DFT results

Calculations on Al4Sb3As in Amm2 with DFT (PBE) (remark: without LO-TO splitting) yield a highest optical phonon frequency at Γ of 340 1/cm.
As measured, unstrained SrTiO3 (cubic perovskite, Pm-3m) has a highest zone-centre phonon of 546 cm⁻¹ (earlier experimental reports). Calculations on cubic SrTiO3 in Pm-3m (+3% biaxial strain in the (001) plane) with rigid-ion Morse (force field) (remark: without LO-TO splitting) yield a highest optical phonon frequency at Γ of 707 1/cm.
Experiment gives unstrained NiO (R-3m) a highest zone-centre phonon of 398.6 cm⁻¹ (295 K, infrared reflectivity). With SevenNet-l3i5 (machine-learned potential), we obtain for NiO in P42/mmc (+2% uniaxial strain along [100]) (remark: without LO-TO splitting) a highest optical phonon frequency at Γ of 442 1/cm.
With DFT-LDA, we obtain for GeSb2S4 in R3m (remark: without LO-TO splitting) a highest optical phonon frequency at Γ of 297 1/cm.
When GaP (F-43m) is measured, the highest zone-centre phonon is 367 cm⁻¹ (zinc blende, Raman spectroscopy). With DFT (PBE), we obtain for zinc-blende gallium(III) phosphide (remark: without LO-TO splitting) a highest optical phonon frequency at Γ of 353 1/cm.
Calculations on rock-salt SnS in Fm-3m with DFT (PBEsol) (remark: doubtful; without LO-TO splitting) yield a highest optical phonon frequency at Γ of 37 1/cm.
With DFT (PBEsol), we obtain for Zn2Mg5O7 in C2/m (+3% strain applied along the [010] axis) (remark: without LO-TO splitting) a highest optical phonon frequency at Γ of 574 1/cm.
When ScN (Fm-3m) is measured, the highest zone-centre phonon is 340.7 cm⁻¹ (film, spectroscopic ellipsometry). Calculations on rock-salt scandium mononitride in Fm-3m (under biaxial strain of +3% in the (001) plane) with DFT (PBE) (remark: without LO-TO splitting) yield a highest optical phonon frequency at Γ of 337 1/cm.
Calculations on chalcopyrite copper indium ditelluride with DFT (r2SCAN) (remark: without LO-TO splitting) yield a highest optical phonon frequency at Γ of 170 1/cm.
In experiments on AlN (F-43m), the highest zone-centre phonon is 646 cm⁻¹ (film, infrared spectroscopic ellipsometry). With PET-MAD-S 1.6 (machine-learned potential), we obtain for aluminium nitride in P63/mmc (-0.75% strain applied along the [11-20] axis) (remark: without LO-TO splitting) a highest optical phonon frequency at Γ of 781 1/cm.
With DFT-LDA, we obtain for InZn2Hg in F-43m (remark: without LO-TO splitting) a highest optical phonon frequency at Γ of 102 1/cm.
With DFT (PBEsol), we obtain for a freestanding sheet of BiSbSe3 (remark: without LO-TO splitting) a highest optical phonon frequency at Γ of 201 1/cm.
Calculations on antifluorite dimagnesium plumbide with DFT (PBE) (remark: without LO-TO splitting) yield a highest optical phonon frequency at Γ of 195 1/cm.
Calculations on Al3PAs2 in Imm2 (under 1.5 GPa pressure) with DFT (PBEsol) (remark: without LO-TO splitting) yield a highest optical phonon frequency at Γ of 428 1/cm.
With PET-MAD-S 1.6 (machine-learned potential), we obtain for B2 cobalt monoaluminide (under biaxial strain of +1% in the (110) plane) (remark: without LO-TO splitting) a highest optical phonon frequency at Γ of 354 1/cm.
With DFT (r2SCAN), we obtain for rock-salt ZrN in Fm-3m (remark: without LO-TO splitting) a highest optical phonon frequency at Γ of 488 1/cm.
With DFT (PBEsol), we obtain for TiSi2O6 in C2 (+2% biaxial strain in the (100) plane, other dimensions held) (remark: without LO-TO splitting) a highest optical phonon frequency at Γ of 1110 1/cm.
Calculations on ordered Al0.5Ga0.5N in P4/mmm with DFT (r2SCAN) (remark: without LO-TO splitting) yield a highest optical phonon frequency at Γ of 674 1/cm.
Calculations on actinium mononitride in P63mc (under biaxial strain of +1.5% in the (0001) plane) with PET-OMat-S (machine-learned potential) (remark: without LO-TO splitting) yield a highest optical phonon frequency at Γ of 376 1/cm.
Calculations on Al2RuBiO6 in R3 with SevenNet-0 (machine-learned potential) (remark: without LO-TO splitting) yield a highest optical phonon frequency at Γ of 635 1/cm.
Calculations on PbIn in Pm-3m with PW91 (remark: without LO-TO splitting) yield a highest optical phonon frequency at Γ of 72 1/cm.
Experiment gives unstrained CuInSe2 (I-42d) a highest zone-centre phonon of 212 cm⁻¹ (unpolarised far-infrared reflectivity). With MACE-MPA-0+D3(BJ) (machine-learned potential), we obtain for chalcopyrite copper indium selenide in I-42d (-1% strain applied along the [001] axis) (remark: without LO-TO splitting) a highest optical phonon frequency at Γ of 215 1/cm.
With EAM (force field), we obtain for hcp rhenium in P63/mmc (under biaxial strain of +2% in the (11-20) plane) (remark: without LO-TO splitting) a highest optical phonon frequency at Γ of 237 1/cm.
With DFT (r2SCAN), we obtain for Ga4Ni in I4/mmm (remark: without LO-TO splitting) a highest optical phonon frequency at Γ of 244 1/cm.